Simulation summary

* iridium diselenide in P42/mnm: LDA density of states within about 0.2 eV of the Fermi level 1.092 states/eV per atom
* V2Rh2GaAl in P-6m2: RPA@r2SCAN energy of formation -0.56 eV per atom
* Mg6Pd2AlGa in Pmm2, uniaxial ε_[010] = +1%, ε⊥ = 0: GGA-PBEsol density of states within about 0.2 eV of the Fermi level 0.362 states/eV per atom, uniaxial stress, positive in tension 0.981 GPa
* tin disulfide in R-3m, at 4 GPa: rev-vdW-DF2 calculated band gap 0.82 eV [experimental value: SnS2 (CdI2 type, berndtite, P-3m1) at ambient pressure: band gap 2.2 eV]
* MnPdO4 in P21/c: r²SCAN hole mass (harmonic mean over directions) 3.744 m_e, largest spin moment on one atom 2.713 μB
* Sr4Ni3As in Pmm2, on the lattice of Sr4Ni3P: vdW-DF2 density of states within about 0.2 eV of the Fermi level 0.598 states/eV per atom
* Ti3GaC in Pm-3m, under biaxial strain of +3% in the (001) plane: GGA-PBEsol density of states within about 0.2 eV of the Fermi level 0.699 states/eV per atom, energy relative to the unstrained cell 29.04 meV/atom, mean in-plane stress, positive in tension 10.35 GPa
* Nb2Fe3Sn2 in R3m: BEEF-vdW volume 15.9 Å³ per atom
* Pd8Ag in I4/mmm, under biaxial strain of +2.4% in the (001) plane: r²SCAN strain normal to the (001) plane -3.685 %
* CoPd5 in R32, at 6 GPa: GGA-PBEsol calculated band gap 0.00 eV
* C6H11F6N2P in P21/c, at 2 GPa: r2SCAN+D3(BJ) (remark: doubtful: two programs disagree under rVV10) hole mass (harmonic mean over directions) 6.350 m_e
* urea phase IV (CH4N2O), at 0.5 GPa: r2SCAN+rVV10 hole mass (harmonic mean over directions) 3.921 m_e
* LaYScAlO6 in R3, uniaxially strained by -1.5% along [11-20]: GW (G0W0@PBE) calculated band gap 6.37 eV
* Ti4Co3 in R-3: GGA-PBEsol energy of formation -0.33 eV per atom
* BaPb2Te2Se in Immm: GLLB-SC (remark: doubtful) hole mass (harmonic mean over directions) 0.269 m_e
* B19 TiAu in Pmma: GGA-PBEsol lattice constant a 4.586 Å, lattice constant b 2.889 Å, lattice constant c 4.902 Å, density 12.52 g/cm³, mean distance to the nearest neighbour 2.789 Å, shortest distance from Ti to its first shell of neighbours 2.789 Å [experimental value: a = 4.632, c = 4.886 Å (orthorhombic Pmma, 300 K, x-ray diffraction, on the paper's own axes)]